DFT results

Within DFT (r2SCAN), Co2Pt2Ni3 (C2/m) is found to have a frequency of the lowest Γ-point optical mode (negative values denote imaginary frequencies) of 102.4 cm^-1. Within optPBE-vdW, a neutral oxygen interstitial (O_i) in rhombohedral Se4Sn3 (R-3m) (28-atom cell) is found to have a D(E) averaged from about 0.4 eV below to about 0.4 eV above E_F of 0.383 states/eV per atom. tetragonal FeGaNbNi (I-4m2) was studied in mBEEF, where its D(E) averaged from about 0.2 eV below to about 0.2 eV above E_F equals 0.341 states/eV per atom and its mean magnitude of the group velocity on the Fermi surface equals 2.085 10⁵ m/s. Within PET-OMAD-S (machine-learned potential), the tetragonal GaRuScZr (110) surface (P4mm) (6.9 Å film) is found to have a specific surface energy of 1.68 J m⁻². Within hybrid DFT (HSE06), bromine at the phosphorus position (BrP) in wurtzite boron phosphide (4.17% Br) (remark: doubtful: the cell's symmetry or starting geometry may have kept it from a lower structure) is found to have a calculated maximum bandgap in the neighbourhood of the Fermi energy of 1.042 eV. As measured, undoped BP (F-43m) has a band gap of 2.1 eV (indirect). Fe substituting for Mo in Mo3Al2C (P4132) (1 in 12) was studied in OFR2 (remark: doubtful: it includes the strain energy of another functional's geometry), where its substitution energy E_sub equals 0.32 eV. A (010) film of Nb3WMo2 (about 8 Å thick ({100} on the underlying tetragonal axes), with Cu for the outermost Mo) was studied in hybrid DFT (HSE06), where its D(E) averaged from about 0.2 eV below to about 0.2 eV above E_F equals 0.613 states/eV per atom. the cubic Cu2HfIn (110) surface (Fm-3m) (6.7 Å film) was studied in PET-OMAD-S (machine-learned potential), where its specific surface energy equals 1.44 J m⁻². A neutral As-on-Al antisite (site 2 of 3) in In3Ga2Al3As8 (Cm) (48-atom cell) was studied in RS-DDH, where its calculated maximum bandgap in the neighbourhood of the Fermi energy equals 0.921 eV and its calculated occupied-unoccupied gap equals 0.921 eV. trigonal Nb2Se3 (P3m1) was studied in DFT (LDA), where its D(E) averaged from about 0.2 eV below to about 0.2 eV above E_F equals 0.489 states/eV per atom. hexagonal ordered YHf0.5Zr0.5Zn6 (P-6m2) was studied in DFT (LDA) (remark: doubtful: it includes the strain energy of another functional's geometry), where its formation energy per atom equals -0.25 eV atom⁻¹. A (11-20)-oriented surface of rhombohedral Zr3N4 (zirconium(IV) nitride) (R-3m) (6.8 Å film) was studied in hybrid DFT (HSE06), where its E_vac − E_VBM equals 4.25 eV. cubic ThSe (thorium monoselenide) (Pm-3m) was studied in r²SCAN+SOC, where its average volume per atom equals 24.6 Å³ per atom. In the lab, ThSe (Fm-3m) shows a volume of 25.35 Å³/atom (diffraction). Within r²SCAN+D3(BJ), a neutral hafnium-site vacancy (VHf) in cubic Hf3N4Sc (Pm-3m) (32-atom cell, from the pure elements) (remark: doubtful) is found to have a defect formation energy of 2.79 eV. SnSi2O6 (C222) was studied in DFT (LDA) (remark: doubtful: it includes the strain energy of another functional's geometry), where its alloy formation enthalpy from the P6222 parent compounds SiO2 and SnO2 equals 0.411 meV atom⁻¹. Within PET-OMAD-S (machine-learned potential), KLi2AsBr6 (R-3) is found to have a Voigt–Reuss–Hill shear modulus of 7.20 GPa, a VRH Young's modulus of 18.24 GPa, a single-crystal elastic constant C11 of 31.92 GPa, a single-crystal elastic constant C12 of 9.80 GPa, a single-crystal elastic constant C13 of 5.70 GPa and a single-crystal elastic constant C33 of 17.42 GPa. trigonal C6Hf3NbTa2 (P-3m1) was studied in DFT (r2SCAN), where its cell parameter a equals 3.211 Å and its lattice parameter c equals 15.79 Å. Iron at the copper position (FeCu) in monoclinic Al6CuRu3 (C2) (1 in 4) was studied in DFT-PBEsol, where its D(E) averaged from about 0.4 eV below to about 0.4 eV above E_F equals 0.344 states/eV per atom. Within hybrid DFT (HSE06), the monoclinic AgInSeTe (010) surface (Cc) (8.8 Å film) is found to have a calculated minimum direct energy gap of 1.812 eV. tetragonal Cu4FeS4 (I-42m) was studied in DFT (r2SCAN), where its cell parameter a equals 5.331 Å and its lattice parameter c equals 10.54 Å. Within MS-PBEl, lithium at the platinum position (LiPt) (next to 3 Pt and 3 Te) in mitrofanovite Pt3Te4 (R-3m) (1 in 12) (remark: doubtful: it includes the strain energy of another functional's geometry) is found to have a substitution energy E_sub of 0.82 eV. tetragonal Mo4PtTa5 (P4/mmm) was studied in DFT-PBEsol, where its K_0 equals 248 GPa. The (100) surface of VAlO3 (P21/m) (9.8 Å film) was studied in r²SCAN+D3(BJ)-ATM (remark: not the ground state), where its maximum local spin moment equals 1.695 Bohr magnetons. Sc substituting for Y in La2Y2Lu2O9 (P-3m1) (1 in 6) was studied in PET-OMat-S (machine-learned potential), where its substitution energy E_sub equals 0.53 eV. the orthorhombic Fe4Mn (010) surface (Fmmm) (7.8 Å film) was studied in rMS-RPBEl (remark: doubtful: it includes the strain energy of another functional's geometry), where its specific surface energy equals 2.61 J m⁻². Within TASK, hexagonal H6HfK2 (P-62m) is found to have a CBM effective mass of 1.79 m_0. Within DFT (LDA), a neutral sulfur-site vacancy (v_S) (next to 1 Mo and 2 Nb) in a sheet of MoNbS6V (27-atom cell, from the pure elements) (remark: doubtful: it includes the strain energy of another functional's geometry) is found to have a defect formation energy of 3.36 eV. Within rSCAN, cubic ordered Al0.75In0.25N (Pm-3m) is found to have an average volume per atom of 9.5 Å³ per atom. orthorhombic CuSbTe (Pnma) was studied in DFT (r2SCAN), where its K_0 equals 51 GPa. Within r²SCAN+rVV10, a neutral vanadium-site vacancy (v_V) in triclinic NiO10Se2V2 (P-1) (30-atom cell, from the pure elements) is found to have a defect formation energy of 13.70 eV. Within hybrid DFT (HSE06), a neutral nickel-site vacancy (VNi) (9-fold site) in hexagonal CeNiZn (P-62m) (27-atom cell) is found to have a D(E) averaged from about 0.4 eV below to about 0.4 eV above E_F of 0.837 states/eV per atom. Zn substituting for In (site 1 of 2) in In2Ga3Al3P8 (Pm) (1 in 4) was studied in DFT (r2SCAN), where its substitution energy E_sub equals 0.68 eV.